DFT results

Compound  Symmetry  System  Functional  Remark  Result  experiment
Mn₃W₃B  #227  -  PBE  -  largest local magnetic moment (spin contribution) 0.880 μB  -
Sn₂SSe  #31  +2% biaxial strain in the (010) plane, other dimensions held  rev-vdW-DF2  -  elastic strain energy 4.894 meV per atom; mean in-plane stress (negative in compression) 1.581 GPa  -
NbPBr  #187  -  optB88-vdW  -  electronic density of states near the Fermi level (within about 0.4 eV) 0.693 states/eV per atom  -
Zr₃SrPb₂O₉  #123  on the lattice of Ba2SrZr3O9  HSE06  -  calculated energy gap 3.87 eV  -
CaIrO3-type magnesium metagermanate  -  -  PBE+D3(BJ)  doubtful: it includes the strain energy of another functional's geometry  heat of formation -2.11 eV per atom  MgGeO3 (phase not stated): formation enthalpy = -1208.3 kJ/mol (298 K)
IrAg3  Pmm2  on the lattice of CoAg3  PBEsol  -  nearest-neighbor distance averaged over all atoms 2.730 Å; average distance from the Ir site to its 12 nearest neighbors 2.781 Å  -
β-tin monoselenide  -  +2% biaxial strain in the (010) plane  rev-vdW-DF2  without LO-TO splitting  ω_max(Γ) 164 cm-1  -
Zn₃HgSe₂Te₂  #25  -  PBEsol  -  cell parameter a 4.211 Å; lattice parameter b 4.231 Å; lattice constant c 11.97 Å; ρ 6.306 g/cm^3; nearest-neighbor distance averaged over all atoms 2.538 Å; smallest first-neighbour distance of zinc 2.478 Å  -
Ta3Nb4N7  I4/mmm  I4/mmm order with 38% unlike pairs  PET-OMat-S (machine-learned potential)  -  heat of formation -0.98 eV per atom  -
KGeI3  Pm-3m  -  r2SCAN  -  hole conductivity effective mass (directional harmonic mean) 0.046 mₑ  -
MgNaBO₃  #15  -  LAK  doubtful: it includes the strain energy of another functional's geometry  heat of formation -2.68 eV per atom  -
cesium nickel chloride (CsNiCl₃)  #194  -  PBEsol+U  -  average volume per atom 25.7 Å^3/atom  volume = 25.93 Å³/atom (100 K, diffraction)